Calculated properties

* Ga2Al2P3As [Pm]: PBEsol+D3(BJ) computed width of the largest electronic gap close to EF 1.161 eV, computed E_LUMO − E_HOMO 1.161 eV
* SrCu4As2 [R-3m], Si_As, x_Si = 12.5%: r²SCAN lattice parameter a 4.150 Å, ⟨dNN⟩ (dopant site, 10-fold coordination) 2.697 Å, relative variation of the volume per atom -0.136 %
* Si5C [I-4m2]: WC density of states within about 0.4 eV of the Fermi energy 0.104 states/eV per atom
* FeCoNi(11-20) [P3m1], 3.7 Å thick film: GGA-PBEsol density of states within about 0.2 eV of the Fermi energy 1.315 states/eV per atom, spin polarization around the Fermi energy -73.99 %, largest local spin magnetic moment μ_spin 2.881 Bohr magnetons
* K2TaNbO6 [Pm], v_O^0 (site 2 of 5), relative to the pure elements, supercell of 30 atoms: GGA-PBEsol energy of formation 5.43 eV
* Li2Mg3As2S [P4/mmm]: AM05 density of states within about 0.4 eV of the Fermi energy 0.184 states/eV per atom
* MoSiC2 [P63mc], neutral Mo vacancy, 32-atom cell: GGA-PBEsol density of states within about 0.4 eV of the Fermi energy 0.407 states/eV per atom
* SnSi2Ge3 [P3m1], (11-20) surface, 6.0 Å film, hydrogen-capped: HSE06 computed smallest direct gap 2.077 eV
* theta-CuGa2 [P4/mmm], Li_Cu, 1 out of 8: vdW-DF-C09 density of states within about 0.4 eV of the Fermi energy 0.246 states/eV per atom
* Al5N3As2 [I-4m2]: GGA-PBE lattice parameter a 3.528 Å, c-axis length 23.66 Å, mass density 3.685 g/cc, mean NN distance 2.100 Å, separation of the closest pair of atoms 1.976 Å
* ThSi [Pnma]: r²SCAN lattice parameter a 7.972 Å, length of lattice vector b 4.136 Å, c-axis length 5.919 Å [measured: a = 7.88, b = 4.15, c = 5.89 Å (diffraction, on the paper's own axes)]
* TiNbRu2(110) [Fm-3m], 8.7 Å thick film: LDA (remark: doubtful: it includes the strain energy of another functional's geometry) surface energy σ 2.65 J m-2